We ran AM05 on YScAlN3 [P3m1] (remark: doubtful: it includes the strain energy of another functional's geometry) and found that its formation enthalpy is -1.71 eV per atom.
When Ti3S3Se2Te [#8] is calculated with r2SCAN+D3(BJ), the formation enthalpy is -1.37 eV per atom.
When Nb2ScB6 [#191] is calculated with PET-OMAD-S (machine-learned potential), the formation enthalpy is -0.90 eV per atom.
We ran r2SCAN on CaAlSi [Imma] and found that its formation enthalpy is -0.36 eV per atom.
We ran PET-OMat-S (machine-learned potential) on ZnLaSi [#194] and found that its formation enthalpy is -0.65 eV per atom.
We ran r2SCAN on GaHg3Ba2 [#25] and found that its formation enthalpy is -0.55 eV per atom.
When AuAl3P4 [P3m1] is calculated with HSE06, the formation enthalpy is -0.39 eV per atom.
When Bi2Pt2Pd [#166] is calculated with PBEsol, the formation enthalpy is -0.21 eV per atom.
When Zr2HfS3Se3 [#156] is calculated with optB88-vdW (remark: doubtful: it includes the strain energy of another functional's geometry), the formation enthalpy is -1.63 eV per atom.
When ordered ScSe0.5S0.5 [#166] is calculated with HSE06, the formation enthalpy is -1.92 eV per atom.
When V2Ta4C3 [#156] is calculated with HSE06 (remark: doubtful: it includes the strain energy of another functional's geometry), the formation enthalpy is -0.68 eV per atom.
We ran PBEsol on MoSi2-type AlAu2 [I4/mmm] and found that its formation enthalpy is -0.36 eV per atom. Experimentally, AlAu2 (γ) has a formation enthalpy of -104.7 kJ/mol.
When TaSn2 [I4/mcm] is calculated with r2SCAN+SOC, the formation enthalpy is 0.04 eV per atom.
When rhombohedral lanthanum iron oxide is calculated with BEEF-vdW (remark: doubtful), the formation enthalpy is -2.45 eV per atom. When LaFeO3 (Pnma) is measured, the formation enthalpy is -1374 kJ/mol, or -2.848 eV/atom (298 K).
We ran r2SCAN on Ga2In5Sb7 [#160] and found that its formation enthalpy is -0.22 eV per atom.
We ran PET-MAD-S 1.6 (machine-learned potential) on Ga2AuLa [#166] and found that its formation enthalpy is -0.74 eV per atom.
When AlIn2Y [#123] is calculated with SCAN (remark: doubtful: it includes the strain energy of another functional's geometry), the formation enthalpy is -0.53 eV per atom.
We ran r2SCAN on ordered Sr0.5Ba0.5O2 [#12] and found that its formation enthalpy is -2.08 eV per atom.
When Mg3CdB8 [P6/mmm] is calculated with BEEF-vdW, the formation enthalpy is 0.05 eV per atom.
When Cd2ZnHgTe4 [#25] is calculated with PBEsol, the formation enthalpy is -0.32 eV per atom.
We ran r2SCAN on ordered Cd0.75Zn0.25Se [#38] and found that its formation enthalpy is -0.77 eV per atom.
When AlTaW4 [Cmmm] is calculated with PET-OMAD-S (machine-learned potential), the formation enthalpy is -0.02 eV per atom.
When HfTiN2 [Pmma] is calculated with LDA (remark: doubtful: it includes the strain energy of another functional's geometry), the formation enthalpy is -2.07 eV per atom.
When ScPt2Ga [I-4m2] is calculated with BEEF-vdW, the formation enthalpy is -0.92 eV per atom.
We ran HSE06 on Heusler Rh2MnGe [#225] and found that its formation enthalpy is -0.79 eV per atom.
When LaRu2B2 [I4/mmm] is calculated with HSE06, the formation enthalpy is -0.61 eV per atom.
When CuPtTa [#187] is calculated with LDA, the formation enthalpy is -0.40 eV per atom.
We ran optB88-vdW on In6ZrAl [#123] (remark: doubtful: it includes the strain energy of another functional's geometry) and found that its formation enthalpy is 0.01 eV per atom.
When Li2TeI3Br3 [#8] is calculated with rVV10, the formation enthalpy is -1.07 eV per atom.
We ran r2SCAN+D4 on Ga5P2AsSb2 [#160] (remark: doubtful: it includes the strain energy of another functional's geometry) and found that its formation enthalpy is -0.31 eV per atom.
When inverse spinel magnesium orthostannate [#74] is calculated with r2SCAN, the formation enthalpy is -2.50 eV per atom.
When SnCaTe2 [#123] is calculated with revTPSS, the formation enthalpy is -1.04 eV per atom.